{"formula": "BiSnSe2F", "sg": "P4/nmm", "xc": "r²SCAN+rVV10", "formation enthalpy [eV atom⁻¹]": -0.97}
{"formula": "GaNaTe2", "sg": "I4/mcm, no. 140", "xc": "DD-r²SCANH with spin-orbit coupling", "calculated energy band gap [eV]": 0.95}
{"formula": "ordered Mg0.25Cd0.75Te", "sg": "Amm2, no. 38", "case": "point defect Al_i", "xc": "r²SCAN+rVV10", "remark": "may include the filling of a band", "insertion voltage for a single Al atom [V]": -1.01}
{"formula": "Co8Ni23Ru", "sg": "P4/mmm, no. 123", "xc": "r²SCAN", "remark": "the magnetic order is undecided", "largest site-resolved magnetic moment [Bohr magnetons]": 2.05, "magnetic polarization J [T]": 1.14, "abs((N_↑ − N_↓)/(N_↑ + N_↓)) at E_F [%]": 68, "energy of the lowest non-ferromagnetic order relative to the ferromagnetic state [meV per magnetic atom]": 51}
{"formula": "BeSiP2", "sg": "I-42d", "xc": "r²SCAN", "mean atomic volume [A^3/atom]": 16.7}
{"formula": "TiTa14W", "sg": "Cmmm", "xc": "GGA-PBEsol", "bulk modulus K [GPa]": 208}
{"formula": "kotulskite (PdTe)", "sg": "P63/mmc", "case": "(10-10) surface", "xc": "r²SCAN", "r²SCAN adsorption energy E_ads of molecularly adsorbed H2S [eV]": -0.13}
{"formula": "CdN3Zr4(10-12) slab", "sg": "P63/mmc, no. 194", "xc": "r²SCAN", "surface energy [J/m2]": 1.78}
{"formula": "Mg5Ta3N8", "sg": "C2/m", "case": "(221) surface", "xc": "r²SCAN", "r²SCAN adsorption energy E_ads of molecularly adsorbed H2 [eV]": -0.07}
{"formula": "Li8MoO24Ta7", "sg": "Cm, no. 8", "xc": "r²SCAN", "remark": "the magnetic order is undecided", "magnetic moment [μB per atom]": 0.03}
{"formula": "ordered Cd0.25Zn0.75S", "sg": "P-43m, no. 215", "xc": "r²SCAN", "formation enthalpy [eV atom⁻¹]": -0.92}
{"formula": "CaGaLa", "sg": "P63/mmc, no. 194", "xc": "r²SCAN+rVV10", "formation enthalpy [eV atom⁻¹]": -0.52}
{"formula": "anti-ThCr2Si2-type Ce2BiO2", "sg": "I4/mmm", "xc": "r²SCAN+rVV10", "mean atomic volume [A^3/atom]": 21.5, "expt.": "volume = 22.35 Å³/atom (diffraction)"}
{"formula": "S2ScTl", "sg": "P63/mmc, no. 194", "xc": "r²SCAN", "bulk modulus K [GPa]": 56}
{"formula": "MAX-phase CGaMo2", "xc": "r²SCAN", "shear modulus of elasticity [GPa]": 101, "Young's modulus of elasticity [GPa]": 261}
{"formula": "Mg7NbO16", "sg": "R3, no. 146", "xc": "r²SCAN", "ρ [g cm⁻³]": 3.60, "decomposition energy (negative if stable) [meV atom⁻¹]": 265, "E_coh per atom [eV atom⁻¹]": 4.58}
{"formula": "stannite-type copper zinc germanium sulfide", "xc": "HSE06 with spin-orbit coupling where it matters, at 300 K", "density of states effective mass of holes calculated with the HSE06 hybrid functional [m₀]": 1.14}
{"formula": "NiSr3Zn2", "sg": "Pnma, no. 62", "xc": "r²SCAN", "remark": "the magnetic order is undecided", "largest site-resolved magnetic moment [Bohr magnetons]": 0.07, "magnetic polarization J [T]": 0.02, "abs((N_↑ − N_↓)/(N_↑ + N_↓)) at E_F [%]": 2}
{"formula": "AsMnO5Zn", "sg": "Pnma, no. 62", "xc": "r²SCAN+U", "ρ [g cm⁻³]": 4.50, "decomposition energy (negative if stable) [meV atom⁻¹]": 26}
{"formula": "AsS3Zn", "sg": "C2/m, no. 12", "xc": "r²SCAN+rVV10", "shear modulus of elasticity [GPa]": 20, "Young's modulus of elasticity [GPa]": 50}
{"formula": "C7V8", "sg": "P4332, no. 212", "case": "point defect O_i", "xc": "GGA-PBEsol", "interstitial oxygen binding energy [eV]": 2.27, "ΔV on adding one O atom [Å^3]": 1.4, "M_tot(host cell + one O atom) − M_tot(host cell) [Bohr magnetons]": 0.00}
{"formula": "Bi3Se2Te2(1 0 -1) slab", "sg": "C2/m, no. 12", "xc": "r²SCAN+rVV10", "WF [eV]": 4.06}
{"formula": "Ge3Se4", "sg": "R-3m, no. 166", "xc": "r²SCAN+rVV10", "ρ [g cm⁻³]": 5.71, "decomposition energy (negative if stable) [meV atom⁻¹]": 69, "E_coh per atom [eV atom⁻¹]": 3.48, "density of states at the Fermi energy [per eV per atom]": 0.40}
{"formula": "YMnB", "sg": "Cmcm", "xc": "r²SCAN", "ρ [g cm⁻³]": 5.44, "decomposition energy (negative if stable) [meV atom⁻¹]": 240, "E_coh per atom [eV atom⁻¹]": 4.64, "density of states at the Fermi energy [per eV per atom]": 0.55}